First-principles data

- trimagnesium diantimonide (space group P3̄m1, no. 164), -2.25% biaxial strain in (0001), no Poisson relaxation: DFT-PBEsol lowest optical phonon at the zone centre (negative if imaginary) 81.03 cm⁻¹
- Ge₆SSe₅ (space group P2/m, no. 10): SevenNet-l3i5 (machine-learned potential) (remark: without LO-TO splitting) highest zone-center phonon frequency 219 cm⁻¹
- Li₆Mn₂O₇ (space group C2/m, no. 12): PBE+U lattice constant a 9.746 Å, lattice constant b 5.769 Å, lattice constant c 5.027 Å, β of the conventional cell 111.4 °
- ordered Cd₀.₂₅Zn₀.₇₅S₀.₅Te₀.₅ (space group Cmm2, no. 35), +2% (010) biaxial strain: DFT-PBEsol energy relative to the unstrained cell 5.608 meV/atom, mean in-plane stress, positive in tension 1.957 GPa
- LuIn₃ (space group Pm3̄m, no. 221): DFT-PBE volume 24.5 Å³ per atom [observed: volume 23.59 Å³/atom (diffraction)]
- Ba₃Ga₃Si₂TaO₁₄ (space group P321, no. 150): LAK (remark: doubtful: it includes the strain energy of another functional's geometry) formation energy -2.98 eV per atom
- NiCuAl₄ (space group P4/mmm, no. 123): DFT (LDA) volume 15.0 Å³ per atom
- ordered LiTa₀.₅Nb₀.₅O₃ (space group R3̄, no. 148), +3.6% biaxial strain in (0001), no Poisson relaxation: PBE0@PBE calculated band gap 5.16 eV
- ordered W₀.₅Mo₀.₅Si₂ (space group Cmmm, no. 65), +3% (100) biaxial strain: DFT (LDA) density of states within about 0.2 eV of the Fermi level 0.107 states/eV per atom, energy relative to the unstrained cell 39.62 meV/atom, mean in-plane stress, positive in tension 15.00 GPa
- inverse spinel dimagnesium titanate (space group Imma, no. 74): MACE-MPA-0 (machine-learned potential) volume 11.0 Å³ per atom
- WTe2, sheet, +3% biaxial strain in its plane: DFT-PBEsol energy relative to the unstrained cell 20.38 meV/atom, mean in-plane stress, positive in tension 3.024 N/m
- trinickel tellurate (space group R3, no. 146): DFT-HSE06 (remark: not the ground state) calculated band gap 2.42 eV [observed: optical gap 2.6 eV (roughly, the onset of strong interband transitions, at 4.2 and 300 K, from optical transmittance, on a single crystal)]